Computed values

crystal & space group & system & theory & remark & result & lab value \\
\hline
Pb2HgO2Cl2 & C2/m & - & r²SCAN & - & calculated minimum direct band gap 2.925 eV & - \\
KLuO2 & P63/mmc & at 10 GPa & HSE & - & calculated minimum direct band gap 6.052 eV; VRH shear modulus G 71.41 GPa; Young's modulus E in the Hill approximation 181.4 GPa; c11 262.7 GPa; c12 88.66 GPa; c13 69.30 GPa & - \\
PbNbNO2 & P4/mmm & - & HSEsol & - & calculated minimum direct band gap 0.693 eV & - \\
Li2PtH6 (lithium hexahydridoplatinate(IV)) & Fm-3m & +1% uniaxial strain parallel to [110] & DD-RSH-CAM & - & calculated minimum direct band gap 6.351 eV & - \\
C6H2Cl2O4 & P2_1/c & - & DFT-LDA & - & calculated minimum direct band gap 0.979 eV & - \\
K4Na2SbBi & P-6m2 & -3.6% uniaxial strain along [1-100] & TASK & - & calculated minimum direct band gap 1.663 eV & - \\
Cd2ZnWO6 & P2_1/c & shear strain of +4.5% between the [001] and [010] directions & HSE & - & calculated minimum direct band gap 3.983 eV; strain-induced change in total energy 4.502 meV/atom; shear stress σs 2.749 GPa & - \\
AlSnSb & P-3m1 & - & HSE & - & calculated minimum direct band gap 0.966 eV & - \\
rock-salt cadmium oxide & - & +2% (001) biaxial strain, out-of-plane dimension fixed & HSE & doubtful & calculated minimum direct band gap 1.899 eV & unstrained CdO (Fm-3m): smallest direct gap = 2.2 eV \\
Cu3PO4 (copper(I) phosphate) & P-3m1 & - & r²SCAN+D3(BJ) & - & calculated minimum direct band gap 1.059 eV & - \\
Hf3SSe3Te2 & Cm & -1.5% uniaxial strain parallel to [010] & HSE & doubtful & calculated minimum direct band gap 0.447 eV & - \\
C6H8B2O4 & P-1 & +2.4% (010) biaxial strain, out-of-plane dimension fixed & evGW@r²SCAN & - & calculated minimum direct band gap 6.766 eV & - \\
Hf4ZrTiN4O6 & Cm & - & r²SCAN & - & calculated minimum direct band gap 2.775 eV & - \\
IrSBr & Pmmn & - & HSE06+D3(BJ) & - & calculated minimum direct band gap 1.163 eV & - \\
PbSnO3 (lead metastannate) & R-3 & - & PBE0-1/3 & - & calculated minimum direct band gap 5.674 eV & PbSnO3 (Fd-3m): band gap = 2.8 eV (powder, UV-vis diffuse reflectance) \\
C5H4Cl2OS2 & C2/c & on the lattice of C5H4Br2OS2 & DD-r²SCANH+SOC & - & calculated minimum direct band gap 5.739 eV & - \\
MgGa2Se2S2 & C2 & - & MS2 & - & calculated minimum direct band gap 2.099 eV & - \\
InGa2Al3As6 & P3m1 & -1.6% uniaxial strain parallel to [11-20] & GGA-PBEsol & - & calculated minimum direct band gap 0.489 eV & - \\
SbSe2 & C2/m & - & evGW0@PBEsol & - & calculated minimum direct band gap 1.329 eV & - \\
MgCd3S2Se2 & R3m & - & TPSSh & - & calculated minimum direct band gap 1.215 eV & - \\
NaNCO & R3m & +2.4% (0001) biaxial strain, out-of-plane dimension fixed & GW (G0W0 from PBE) & - & calculated minimum direct band gap 7.803 eV & - \\
HfSnPtTe6 & Cm & - & HSE & - & calculated minimum direct band gap 0.940 eV & - \\
C5H5NO3S & P21/c & - & r²SCAN+D3(BJ) & - & calculated minimum direct band gap 3.140 eV & - \\
Cs3NbO4 & Imm2 & (001) biaxial strain, ε = -0.75% & vdW-DF3-opt2 & - & calculated minimum direct band gap 3.230 eV & - \\